Computed values

| Crystal | Symmetry | Case | Method | Remark | Result | lab value |
|---|---|---|---|---|---|---|
| Sc2MgO4 | R3m | - | r2SCAN-L | - | directionally averaged hole effective mass (harmonic mean) 1.087 m_0 | - |
| Nb4Cu | C2/m | - | HSE | - | computed band gap 0.00 eV | - |
| Ca1 Ge2 Ni1 Rh1 | No. 119 | - | SOGGA | - | near-Fermi-level density of states (DOS, window half-width ≈ 0.2 eV) 0.596 states/eV per atom | - |
| Ag1 Co3 Nb1 Ni1 | No. 160 | +0.75% biaxial strain parallel to (0001) | MS0 | - | net magnetic moment μ 0.54 μB/atom | - |
| ordered Cd0.4Zn0.6S0.4Se0.6 | No. 160 | +1% biaxial strain parallel to (11-20) | AM05 | - | computed band gap 0.63 eV | - |
| orthorhombic tin(II) sulfide | No. 62 | -2.25% uniaxial strain parallel to [010] | SCAN+rVV10 | - | atomic volume 24.6 A^3/atom | unstrained SnS (Pnma): volume 24.31 Å³/atom (diffraction) |
| Ag2 Cd1 S2 Se2 Si1 | No. 42 | - | LDA | without LO-TO splitting | highest phonon wavenumber at q = 0 (without LO–TO splitting) 474 1/cm | - |
| In5 Zn1 | No. 65 | - | HSE | - | enthalpy of formation 0.05 eV/atom | - |